{"formula": "Y2Sc4AlN7", "sg": "Imm2", "case": "+3% uniaxial strain along [100]", "xc": "PET-OMAD-S (machine-learned potential)", "volume [Å³/atom]": 12.0}
{"formula": "Sc2AlIn3N6", "sg": "No. 1", "case": "-1.5% equibiaxial strain in (010)", "xc": "DFT-PBE", "lattice constant a [Å]": 5.929, "lattice constant b [Å]": 6.066, "lattice constant c [Å]": 6.429, "density [g/cm³]": 5.268, "mean distance to the nearest neighbour [Å]": 2.027, "shortest distance from In to its first shell of neighbours [Å]": 2.132}
{"formula": "SiO2", "sg": "Fddd", "case": "+1% biaxial strain in the (001) plane", "xc": "BKS (force field)", "volume [Å³/atom]": 13.8, "experiment": "unstrained SiO2 (P3221): volume 12.55 Å³/atom (diffraction)"}
{"formula": "B2NP", "sg": "No. 187", "xc": "r²SCAN+D3(BJ)", "formation energy [eV/atom]": 0.13}
{"formula": "GaInPSb", "sg": "No. 25", "case": "+1% equibiaxial strain in (001)", "xc": "PET-OMAD-S (machine-learned potential)", "volume [Å³/atom]": 27.0}
{"formula": "CsGeBrI2", "sg": "No. 123", "case": "keeping the CsGeClI2 lattice", "xc": "DFT-r2SCAN", "shear modulus (Hill average) [GPa]": 15.09, "Young's modulus (Hill average) [GPa]": 38.11, "elastic constant C11 [GPa]": 51.31, "elastic constant C12 [GPa]": 6.18, "elastic constant C13 [GPa]": 14.04}
{"formula": "In4PO4Cl", "sg": "No. 12", "xc": "DFT (LDA)", "density of states within about 0.2 eV of the Fermi level [states/eV per atom]": 0.298}
{"formula": "InGaN2", "sg": "P4/mmm", "case": "on the lattice of InScN2", "xc": "DFT-PBEsol", "mean distance to the nearest neighbour [Å]": 2.277, "mean distance from the Ga site to its 6 nearest neighbours [Å]": 2.286}
{"formula": "germanium", "sg": "No. 194", "xc": "DFT-r2SCAN", "remark": "doubtful", "mean Fermi velocity [10⁵ m/s]": 13.11}
{"formula": "Zn2NCl", "case": "sheet", "xc": "PBE0@PBE", "remark": "doubtful", "electron affinity [eV]": 3.02}
{"formula": "Mg2CdZnO4", "sg": "P4mm", "xc": "DFT-PBEsol", "lattice constant a [Å]": 3.101, "lattice constant c [Å]": 8.776, "density [g/cm³]": 5.715, "mean distance to the nearest neighbour [Å]": 2.095}
{"formula": "wurtzite GaP", "sg": "P63mc", "xc": "GFN1-xTB (tight binding)", "shear modulus (Hill average) [GPa]": 37.84, "Young's modulus (Hill average) [GPa]": 96.01, "elastic constant C11 [GPa]": 124.2, "elastic constant C12 [GPa]": 48.29, "elastic constant C13 [GPa]": 32.79, "elastic constant C33 [GPa]": 146.5, "experiment": "GaP (F-43m): shear modulus 55.3 GPa (isotropic average of measured elastic constants), Young's modulus 140 GPa"}
{"formula": "Ruddlesden-Popper Sr2ZrO4", "sg": "I4/mmm", "case": "-0.8% uniaxial strain along [001]", "xc": "rigid-ion Morse (force field)", "energy relative to the unstrained cell [meV/atom]": 0.625, "uniaxial stress, positive in tension [GPa]": -1.596}
{"formula": "WV3O8", "sg": "No. 12", "xc": "BLYP", "net magnetic moment [μB/atom]": 0.41}
{"formula": "defect chalcopyrite zinc thiogallate", "xc": "DFT-PBEsol", "density [g/cm³]": 3.880, "lattice constant a [Å]": 5.255, "lattice constant c [Å]": 10.32, "experiment": "density 3.7 g/cm³, a = 5.274, c = 10.44 Å (defect chalcopyrite, 298 K, structure assignment uncertain)"}
{"formula": "Si2CGe", "sg": "Cm", "case": "-2.4% biaxial strain in the (010) plane", "xc": "DFT-PBEsol", "computed band gap [eV]": 0.00}
{"formula": "InAlN2", "sg": "No. 156", "xc": "DFT-PBE", "volume [Å³/atom]": 13.2}
{"formula": "Lu2ScAlO6", "sg": "No. 187", "xc": "MACE-MPA-0 (machine-learned potential)", "remark": "without LO-TO splitting", "highest zone-center phonon frequency [cm-1]": 783}
{"formula": "Y2SSe2", "sg": "No. 187", "case": "+1% equibiaxial strain in (0001)", "xc": "GW (G₀W₀@PBE)", "computed band gap [eV]": 2.13}
{"formula": "NaCrO2", "sg": "C2/m", "xc": "DFT (LDA)", "computed band gap [eV]": 1.22}
{"formula": "B2 cesium bromide", "xc": "PET-MAD-S 1.6 (machine-learned potential)", "bulk modulus [GPa]": 14, "experiment": "bulk modulus 15.93 GPa (CsCl structure, 298 K, from single-crystal elastic constants)"}
{"formula": "RuPbGeTaO6", "sg": "No. 216", "xc": "LAK", "density of states within about 0.2 eV of the Fermi level [states/eV per atom]": 0.291, "spin polarisation near the Fermi level [%]": -97.98, "largest spin moment on one atom [μB]": 0.824}
{"formula": "HfZr3O8", "sg": "No. 6", "case": "-2.4% equibiaxial strain in (001)", "xc": "DFT-PBEsol", "lattice constant a [Å]": 5.249, "lattice constant b [Å]": 3.329, "lattice constant c [Å]": 7.800, "density [g/cm³]": 7.069, "mean distance to the nearest neighbour [Å]": 2.091, "shortest distance from Zr to its first shell of neighbours [Å]": 2.054}
{"formula": "TaNb5Mo6Al4", "sg": "No. 5", "xc": "SevenNet-l3i5 (machine-learned potential)", "shear modulus (Hill average) [GPa]": 73.41, "Young's modulus (Hill average) [GPa]": 194.3, "Poisson's ratio (Hill average)": 0.324, "longitudinal speed of sound in a polycrystal [km/s]": 5.805, "transverse speed of sound in a polycrystal [km/s]": 2.964, "elastic Debye temperature [K]": 388.3}
{"formula": "Ta2W2Mo", "sg": "I4mm", "xc": "DFT-PBE", "computed band gap [eV]": 0.00}
{"formula": "Ba3Ti2SnO9", "sg": "No. 65", "case": "-1.2% uniaxial strain parallel to [100]", "xc": "DFT-r2SCAN", "lattice constant a [Å]": 5.640, "lattice constant b [Å]": 17.16, "lattice constant c [Å]": 4.064, "density [g/cm³]": 6.507, "mean distance to the nearest neighbour [Å]": 2.150, "shortest distance from Ba to its first shell of neighbours [Å]": 2.780}
{"formula": "Co3Ni4Ge4", "sg": "No. 156", "case": "+0.5% equibiaxial strain in (11-20)", "xc": "DFT-PBEsol", "lattice constant a [Å]": 3.930, "lattice constant c [Å]": 9.864, "density [g/cm³]": 8.881, "mean distance to the nearest neighbour [Å]": 2.341, "shortest distance from Co to its first shell of neighbours [Å]": 2.261, "longest distance from Co to its first shell of neighbours [Å]": 2.609}
{"formula": "rhombohedral GeSe", "sg": "R3m", "xc": "optB88-vdW", "lowest optical phonon at the zone centre (negative if imaginary) [cm⁻¹]": 103.2}
{"formula": "Ba2STe", "sg": "No. 166", "case": "+1.5% equibiaxial strain in (0001), other strain components zero", "xc": "revTPSS", "computed band gap [eV]": 1.75}
{"formula": "molybdenum(VI) oxide", "sg": "No. 33", "case": "strained +1.5% in shear between [001] and [010]", "xc": "HSE06@PBE", "computed band gap [eV]": 3.17, "experiment": "unstrained MoO3 (Pnma): band gap 2.9 eV"}
{"formula": "zirconium diselenide", "sg": "No. 164", "xc": "GFN1-xTB (tight binding)", "remark": "doubtful: it relaxed to a cell whose proportions differ from the given one's by over 8%; without LO-TO splitting", "highest zone-center phonon frequency [cm-1]": 190}
{"formula": "TaNb3C4", "sg": "No. 187", "case": "+2.4% equibiaxial strain in (0001), other strain components zero", "xc": "DFT-PBE", "mean in-plane stress, positive in tension [GPa]": 12.03}